{"formula": "Al7NP6", "sg": "I-4m2", "xc": "DFT-r2SCAN", "remark": "doubtful", "electron effective mass [electron masses]": 0.43}
{"formula": "AgCoS2", "sg": "R-3m, No. 166", "xc": "B3PW91", "computed band gap [eV]": 1.54}
{"formula": "Na3TeF", "sg": "Pm-3m, No. 221", "case": "-2.4% biaxial strain in the (001) plane, other dimensions held", "xc": "WC", "lowest optical phonon at the zone centre (negative if imaginary) [cm⁻¹]": 117.4}
{"formula": "Pb4Ta2O9", "sg": "P63/m, No. 176", "xc": "DFT-r2SCAN", "remark": "doubtful", "electron effective mass [electron masses]": 3.80}
{"formula": "Ti2CuAg3", "sg": "P-6m2, No. 187", "case": "+0.75% biaxial strain in the (11-20) plane", "xc": "DFT-PBEsol", "density of states within about 0.2 eV of the Fermi level [states/eV per atom]": 0.755, "energy relative to the unstrained cell [meV/atom]": 1.216, "mean in-plane stress, positive in tension [GPa]": 1.663}
{"formula": "Ba2BiNbO6", "sg": "R-3, No. 148", "expt.": "Ba2BiNbO6 (double perovskite, R-3): smallest direct gap = 3.24 eV (film, UV-vis transmission and reflection)", "xc": "MN15", "computed smallest direct gap [eV]": 4.935}
{"formula": "KLiF2", "sg": "C2/m, No. 12", "xc": "HSEsol", "computed band gap [eV]": 8.14}
{"formula": "GaAl3N4", "sg": "Cm", "case": "-1.5% biaxial strain in the (001) plane", "expt.": "Al0.75Ga0.25N (alloy, wurtzite, P63mc): band gap = 5.25 eV (film, 300 K, deep-UV photoluminescence)", "xc": "optB86b-vdW", "computed band gap [eV]": 3.71}
{"formula": "TaCoAl5", "sg": "P4/mmm, No. 123", "xc": "DFT-PBEsol", "density of states within about 0.2 eV of the Fermi level [states/eV per atom]": 0.486, "shear modulus (Hill average) [GPa]": 76.75, "Young's modulus (Hill average) [GPa]": 193.4, "elastic constant C11 [GPa]": 239.9, "elastic constant C12 [GPa]": 64.46, "elastic constant C13 [GPa]": 86.51}
{"formula": "Hf2RuN", "sg": "Immm", "xc": "PET-OMat-S (machine-learned potential)", "volume [Å³ per atom]": 15.7}
{"formula": "Cu2HgSnSTe3", "sg": "Cm, No. 8", "case": "at 1.5 GPa", "xc": "DFT-PBEsol", "lowest optical phonon at the zone centre (negative if imaginary) [cm⁻¹]": 34.29}
{"formula": "In2SeS", "sg": "P3m1, No. 156", "xc": "DD-PBE0", "computed band gap [eV]": 1.57}
{"formula": "ZrMoSe4", "sg": "P-6m2, No. 187", "xc": "BEEF-vdW", "elastic constant C44 [GPa]": 2.56, "Poisson's ratio (Hill average)": 0.278}
{"formula": "HfNbV4", "sg": "F-43m, No. 216", "xc": "TM", "density of states within about 0.2 eV of the Fermi level [states/eV per atom]": 1.915}
{"formula": "HgZn3SeTe3", "sg": "Amm2, No. 38", "xc": "PET-MAD-S 1.6 (machine-learned potential)", "shear modulus (Hill average) [GPa]": 20.01, "Young's modulus (Hill average) [GPa]": 52.53, "Poisson's ratio (Hill average)": 0.312, "longitudinal speed of sound in a polycrystal [km/s]": 3.438, "transverse speed of sound in a polycrystal [km/s]": 1.796, "elastic Debye temperature [K]": 195.3}
{"formula": "BaAg2SnTe4", "sg": "I222, No. 23", "xc": "optB88-vdW", "shear modulus (Hill average) [GPa]": 10.54, "Young's modulus (Hill average) [GPa]": 27.82, "Poisson's ratio (Hill average)": 0.319, "longitudinal speed of sound in a polycrystal [km/s]": 2.626, "transverse speed of sound in a polycrystal [km/s]": 1.354, "elastic Debye temperature [K]": 137.4}
{"formula": "Sr2ThAg2S5", "sg": "C2/m, No. 12", "xc": "SG4", "transverse speed of sound in a polycrystal [km/s]": 2.069, "elastic Debye temperature [K]": 241.2}
{"formula": "Pt2Cu2AsPS4", "sg": "Cm, No. 8", "xc": "DFT-HSE06", "volume [Å³ per atom]": 17.0}
{"formula": "BaTa2As2O11", "sg": "R-3m", "xc": "G0W0+BSE", "binding energy of the lowest direct exciton [eV]": 0.633, "energy of the lowest bright exciton [eV]": 4.698, "refractive index at 589 nm with excitons": 1.929}
{"formula": "Na2H2ClF3", "sg": "Pm", "case": "+4.5% biaxial strain in the (001) plane", "xc": "DFT-HSE06", "computed band gap [eV]": 6.27}
{"formula": "Mn2Ge", "sg": "P63/mmc, No. 194", "case": "+3% shear strain between [0001] and [11-20]", "xc": "MACE-MPA-0 (machine-learned potential)", "lowest optical phonon at the zone centre (negative if imaginary) [cm⁻¹]": -52.02}
{"formula": "ZnAu2SiS4", "sg": "Pmn21, No. 31", "xc": "B3LYP", "computed band gap [eV]": 2.76}
{"formula": "Ba3Sr3As2PBr3", "sg": "Cm, No. 8", "case": "+3.6% biaxial strain in the (010) plane, other dimensions held", "xc": "N12-SX", "computed band gap [eV]": 2.16}
{"formula": "Nb3VO10", "sg": "Pm, No. 6", "xc": "rVV10", "lattice constant a [Å]": 6.632, "lattice constant b [Å]": 3.777, "lattice constant c [Å]": 7.123, "density [g/cm³]": 4.558, "mean distance to the nearest neighbour [Å]": 1.816, "β of the conventional cell [°]": 90.98}